According to DFT-LDA, Ti substituting for Al in BiAlO3 (space group P4mm) (1 in 8) (remark: doubtful: it includes the strain energy of another functional's geometry) has a substitution energy E_sub of 0.47 eV.
At the r2SCAN+SOC level, the TiTa(100) surface (space group Cmmm, No. 65) (film 6.9 angstroms in thickness) (remark: doubtful: the cells may differ in a second way, such as a distortion that only some of them made, so their differences needn't come from the stated change) shows a near-Fermi-level density of states (DOS, window half-width ≈ 0.2 eV) of 1.885 states/eV per atom.
According to r²SCAN, cadmium-site gallium (GaCd) in CdHg2ZnTe4 (space group P-4m2, No. 115) (1/4 substitution) has a calculated widest band gap in the vicinity of the Fermi level of 0.210 eV and a calculated gap between the highest occupied and lowest unoccupied levels of 0.000 eV.
According to GGA-PBEsol, the GaAl2P2Sb(100) surface (space group I-4m2, No. 119) (film 4.0 angstroms in thickness) has a surface energy γ of 0.63 J/m².
At the r²SCAN level, the Sc4GeS3(100) surface (space group I4/mmm, No. 139) (film 5.2 angstroms in thickness) (remark: doubtful) shows a near-Fermi-level density of states (DOS, window half-width ≈ 0.2 eV) of 0.422 states/eV per atom.
According to HSE, ruthenium-site silver (AgRu) in Ta2RuSi2 (space group C2/m, No. 12) (1/6 substitution) (remark: doubtful: it includes the strain energy of another functional's geometry) has a substitution energy E_sub of 4.38 eV.
According to HSE, Hf2IrRhAs2 (space group P-4m2) (remark: doubtful: it includes the strain energy of another functional's geometry) has a HfRhAs–HfIrAs mixing energy (F-43m endmembers as reference) of -0.995 meV per atom.
According to r²SCAN, the (110) surface of La3Pd (space group Cmcm) (3.7 Å film) has an E_vac − EF of 2.62 eV.
According to r²SCAN, the NbSiC2(100) surface (space group Pmn2_1, No. 31) (film 6.3 angstroms in thickness) has a surface energy γ of 1.98 J/m².
According to GAM, the (110) surface of Tl2Pb2Se3 (space group C2/m) (4.1 Å film) (remark: doubtful: it includes the strain energy of another functional's geometry) has a surface energy γ of 0.16 J/m².
At the DFT-LDA level, a neutral missing oxygen atom (VO) in CaCu3Sn4O12 (space group Im-3, No. 204) (40-atom simulation cell) (remark: doubtful: the run may have ended in a false, metastable or unconverged electronic or spin state) shows a total spin moment per cell of 0.000 μ_B and a highest spin magnetic moment among all atomic sites of 0.000 μ_B.
At the rVV10 level, a neutral missing sulfur atom (VS) (site 3 of 6) in Nb2Pt3S6Se4 (space group P3m1, No. 156) (45-atom simulation cell) shows a near-Fermi-level density of states (DOS, window half-width ≈ 0.4 eV) of 0.427 states/eV per atom.
At the HSE12s level, silicon-site antimony (SbSi) (5-fold site) in BaPdSi3 (space group I4mm, No. 107) (1/15 substitution) shows a near-Fermi-level density of states (DOS, window half-width ≈ 0.4 eV) of 0.292 states/eV per atom.
At the HSE level, neutral interstitial hydrogen (H_i) in Ba3Au (space group Cmcm, No. 63) (24-atom simulation cell) shows a near-Fermi-level density of states (DOS, window half-width ≈ 0.4 eV) of 0.944 states/eV per atom.
According to GGA-PBEsol, the ZrNb2C2(100) surface (space group Immm, No. 71) (film 8.1 angstroms in thickness) has an E_vac − EF of 3.49 eV.
At the HSE level, the (110) surface of Ba4Mg3Ag (space group P4/mmm) (8.9 Å film) shows a near-Fermi-level density of states (DOS, window half-width ≈ 0.2 eV) of 0.960 states/eV per atom.
At the AM05 level, carbon-site nitrogen (NC) (next to 1 Si and 3 W) in NbWSi2C4 (space group P3m1, No. 156) (1/16 substitution) shows a near-Fermi-level density of states (DOS, window half-width ≈ 0.4 eV) of 0.347 states/eV per atom.
According to r²SCAN, neutral interstitial boron (B_i) in MoIr6Rh (space group P-6m2, No. 187) (vs. pure elements, 24 atoms/cell) has a formation energy of 1.50 eV.
According to GGA-PBEsol, tellurium-site phosphorus (PTe) in Mg2Cd2S3Te (space group P3m1, No. 156) (1/4 substitution) has a substitution energy E_sub of 0.86 eV.
At the vdW-DF-C09 level, hafnium-site niobium (NbHf) (site 1 of 2) in Hf2InTe4 (space group P2/m, No. 10) (1/8 substitution) shows a near-Fermi-level density of states (DOS, window half-width ≈ 0.4 eV) of 0.391 states/eV per atom.
At the r²SCAN level, the HfZr4C4(101) surface (space group I4/m, No. 87) (film 11.8 angstroms in thickness) shows an E_vac − EF of 2.87 eV.
At the MACE-MPA-0 (machine-learned potential) level, a neutral Sn vacancy in Rb2ThSnS4 (space group P2/m) (32-atom cell, from the pure elements) (remark: doubtful) shows a formation energy of 1.01 eV.
According to TASK, a film, in (0001) orientation, of Au2Ag3 (thickness ≈ 12 Å, indexed as {111} in the underlying cubic cell, Pd substituted for the outermost Ag) has an E_vac − EF of 4.72 eV.
At the GGA-PBEsol level, the (11-20) surface of BaPbF6 (space group R-3) (7.4 Å film) shows a surface energy γ of 0.16 J/m².
At the r2SCAN+rVV10 level, the (110) surface of Fe6CoPt2Ni (space group P4mm) (7.7 Å film) shows an E_vac − EF of 4.88 eV.
At the GGA-PBEsol level, the UCoAs2(100) surface (space group P4/nmm, No. 129) (film 3.9 angstroms in thickness) shows a near-Fermi-level density of states (DOS, window half-width ≈ 0.2 eV) of 1.592 states/eV per atom, a spin polarisation near the Fermi level of 75.48 % and a highest spin magnetic moment among all atomic sites of 1.071 μ_B.
At the optPBE-vdW level, a neutral Ni vacancy in NiSeO3 (space group Pnma) (40-atom cell) (remark: not the ground state) shows a total spin moment per cell of 12 μ_B and a highest spin magnetic moment among all atomic sites of 1.583 μ_B.
At the HLE17 level, a neutral missing phosphorus atom (VP) in GaBNP (space group Pmc2_1, No. 26) (32-atom simulation cell) shows a calculated widest band gap in the vicinity of the Fermi level of 0.872 eV and a calculated gap between the highest occupied and lowest unoccupied levels of 0.000 eV.
At the HSE level, vanadium-site titanium (Ti_V) in MnBiVO5 (space group P1, No. 1) (1/4 substitution) shows a calculated widest band gap in the vicinity of the Fermi level of 2.567 eV, a calculated gap between the highest occupied and lowest unoccupied levels of 2.567 eV, a total spin moment per cell of 1 μ_B and a highest spin magnetic moment among all atomic sites of 4.380 μ_B. In experiments on undoped MnBiVO5 (P-1), the band gap is 1.8 eV (powder, diffuse reflectance).
According to r2SCAN+rVV10, the NiCu2Al2(010) surface (space group Cm, No. 8) (film 7.1 angstroms in thickness) has an E_vac − EF of 4.55 eV.
At the HSE level, SrCuBi (space group P4/nmm, No. 129) (remark: doubtful: it includes the strain energy of another functional's geometry) shows a formation energy from the elements of -0.63 eV/atom.
At the r²SCAN level, Au substituting for Ag (next to 10 Ag) in ScAg5 (space group P4/mmm) (1 in 20) shows a near-Fermi-level density of states (DOS, window half-width ≈ 0.4 eV) of 0.413 states/eV per atom.